At the RPBE+D4+SOC level, zinc-blende ZnS (space group F-43m) shows a V/N of 19.3 Å^3/atom. Experimentally, it has a volume of 20.51 Å³/atom (diffraction).
According to GFN1-xTB (tight binding), Nb (niobium) (space group Im-3m) has a V/N of 19.1 Å^3/atom. Measurements on it find a volume of 17.98 Å³/atom (diffraction).
According to PW91, ordered Sc0.25Al0.75N (space group Pm-3m) (under 4 GPa) has a V/N of 9.2 Å^3/atom.
According to MACE-MPA-0 (machine-learned potential), Zn3S2Se (space group Imm2) (-3% isotropic strain within the (010) plane) has a V/N of 20.6 Å^3/atom.
At the DFT-PBE level, Mn2Ta2O7 (space group Fd-3m) (-0.8% biaxial strain in the (001) plane) (remark: not the ground state) shows a V/N of 12.4 Å^3/atom.
According to DFT-r2SCAN, Na4SeSO8 (space group F222) (-3.6% uniaxial strain along [100]) has a V/N of 13.0 Å^3/atom.
At the DFT (LDA) level, zinc-blende indium phosphide shows a V/N of 24.8 Å^3/atom. When it is measured, the volume is 25.41 Å³/atom (diffraction).
According to PET-OMAD-S+D3(BJ) (machine-learned potential), ordered Hf0.5Zr0.5Cl4 (space group P2) (+0.75% isotropic strain within the (001) plane) has a V/N of 25.8 Å^3/atom.
According to PET-OMat-S (machine-learned potential), InAlPSb (space group R3m) has a V/N of 28.2 Å^3/atom.
According to DFT-PBEsol, In3Ga2P2As3 (space group R3m) (at 1 GPa) has a V/N of 24.5 Å^3/atom.
According to SevenNet-l3i5 (machine-learned potential), Ru2FeSn (space group Fm-3m) has a V/N of 14.8 Å^3/atom. Experimentally, Ru2FeSn (Fm-3m) has a volume of 14.91 Å³/atom (diffraction).
At the PBE+D3 level, Al3P2As (space group P3m1) shows a V/N of 21.4 Å^3/atom.